C3H3NO2S2 (P21/c): theory against experiment

Volume. Calculations give 11.74 Å³/atom with r2SCAN+rVV10. In the lab it is 12.61 Å³/atom (293 K, diffraction).